In the lab, AgInTe2 (I-42d) shows a band gap of 1.04 eV.
Task: estimate the vdW-DF result for chalcopyrite AgInTe2.
Answer: computed widest gap near the Fermi level 0.281 eV and computed gap between filled and empty levels 0.281 eV